DFT results

We ran PET-MAD-S 1.6 (machine-learned potential) on the (110) face of tetragonal TiNb$_{4}$N$_{5}$ (space group I4/mmm, No. 139) (6.6 Å thick film) and found that its E$_{surf}$ is 1.2 J m⁻².
We ran DFT (PBEsol) on the (110) face of cubic AlAgPtCo (space group F-43m, No. 216) (8.6 Å thick film) and found that its average nearest-neighbour interatomic distance is 2.556 Å, its separation of the film's two opposite outermost atomic planes is 7.349 Å and its shortest interatomic distance is 2.473 Å.
We ran DFT (r2SCAN) on rhombohedral PdCo$_{3}$Si$_{4}$ (space group R3, No. 146) and found that its unit-cell parameter a is 6.325 Å, its unit cell dimension c is 7.886 Å, its calculated density is 7.212 g/cm^3, its average nearest-neighbour interatomic distance is 2.329 Å and its Pd–neighbour distance averaged over the 13 closest atoms is 2.600 Å.
We ran DFT (PBEsol) on orthorhombic InLiF$_{4}$ (space group Pbcn, No. 60) and found that its computed electronic band gap is 4.1 eV.
We ran MACE-MPA-0 (machine-learned potential) on the (001) face of rocksalt scandium nitride (space group Fm-3m, No. 225) (9.0 Å thick film) and found that its E$_{surf}$ is 1.4 J m⁻².
When a neutral Se vacancy (site 3 of 3) in Hf3ZrS5Se3 (space group Pm) (36-atom cell) is calculated with r2SCAN+D3(BJ), the average displacement of first-nearest-neighbor atoms away from the defect site is 0.335 Å and the largest atomic shift in the host crystal is 0.371 Å.
We ran DFT (r2SCAN) on KAuS (space group Cmcm) and found that its unit-cell parameter a is 6.318 Å, its unit cell dimension b is 7.850 Å and its unit cell dimension c is 6.673 Å. Experimentally, it has a = 6.304, b = 7.85, c = 6.52 Å (diffraction, on the paper's own axes).
When trigonal HfTi$_{2}$CN$_{2}$ (space group P3m1, No. 156) is calculated with DFT (r2SCAN), the unit-cell parameter a is 3.103 Å and the unit cell dimension c is 7.541 Å.